Crystal & Space group & Case & Theory & Remark & Volume per atom [Å³ per atom] & experiment \\
\hline
Si$_{3}$Se$_{4}$ & Pbam & ε_[010] = +1.6%, uniaxial & LDA & doubtful: it relaxed to a cell whose proportions differ from the given one's by over 8% & 20.2 & - \\
KRuSe$_{2}$ & R3m & - & r2SCAN & - & 22.9 & - \\
Cl & Fmmm & at a pressure of 2 GPa & LDA & - & 22.0 & Cl (Cmce) at ambient pressure: volume 27.53 Å³/atom (22 K, diffraction) \\
NbNi$_{3}$ & Fmmm & - & LDA & - & 11.7 & NbNi3 (Pmmn): volume 12.32 Å³/atom (diffraction) \\
Sr$_{2}$PdPtSn$_{6}$ & Amm2 & - & r2SCAN & - & 26.3 & - \\
SrAuSn$_{2}$Si & I4mm & - & rev-vdW-DF2 & - & 25.5 & - \\
Mg$_{2}$GaPN$_{4}$ & Pmn2$_{1}$ & biaxial ε$_{∥}$ = -0.8%, (001) plane & PET-OMat-S (machine-learned potential) & - & 11.1 & - \\
Ti3Cu4Si2 & P-62m & - & r2SCAN & - & 13.5 & - \\